Computed values

In the lab, TlTiO(PO4) (Pna21) shows a volume of 13.72 Å³/atom (293 K, diffraction).
Q: What does HSEsol give for KTP-type TlTiO(PO4)?
A: The volume is 14 Å³/atom.

When YbCl2 (Pbca) is measured, the volume is 25.61 Å³/atom (diffraction).
Task: estimate the PET-OMATPES (a learned potential that was trained on r2SCAN), at its own relaxed structure and not DFT's result for YbCl2 in Pbca, #61.
Answer: volume 24 Å³/atom

Task: estimate the r2SCAN+rVV10 result for inverse spinel CuFe2O4 in Imma, #74.
Answer: volume 10 Å³/atom

As measured, TiB (Pnma) has a volume of 10.67 Å³/atom (diffraction).
Q: What does GGA-PBEsol give for TiB in Pnma?
A: The volume is 10 Å³/atom.

As measured, Sb5O7I (P21/c) has a volume of 19.20 Å³/atom (diffraction).
Task: estimate the vdW-DF-cx result for alpha-Sb5O7I.
Answer: volume 18 Å³/atom

Q: What does RPBE give for Pd2ZrIn in Fm-3m?
A: The volume is 19 Å³/atom.

Measurements on CuAlSe2 (I-42d) find a volume of 21.54 Å³/atom (diffraction).
Q: What does r²SCAN give for chalcopyrite CuAlSe2 in I-42d?
A: The volume is 22 Å³/atom.

In experiments on PbCuAsS3 (Pmn21), the volume is 22.49 Å³/atom (diffraction).
Task: estimate the LAK result for PbCuAsS3 in Pmn21.
Answer: volume 25 Å³/atom

Experimentally, CrAs (Pnma) has a volume of 15.57 Å³/atom (diffraction).
Q: What does r²SCAN give for CrAs in Pnma, #62?
A: The volume is 17 Å³/atom.

When CdCr2Se4 (Fd-3m) is measured, the volume is 22.07 Å³/atom (diffraction).
Task: estimate the r²SCAN result for spinel CdCr2Se4 in Fd-3m.
Answer: volume 23 Å³/atom

Measurements on AlSb (F-43m) find a volume of 28.86 Å³/atom (diffraction).
Task: estimate the PBE0 result for cubic AlSb.
Answer: volume 29 Å³/atom

In the lab, Na2WO4 (Fd-3m) shows a volume of 13.59 Å³/atom (298 K, diffraction).
Task: estimate the revPBE+D3 result for cubic Na2WO4.
Answer: volume 14 Å³/atom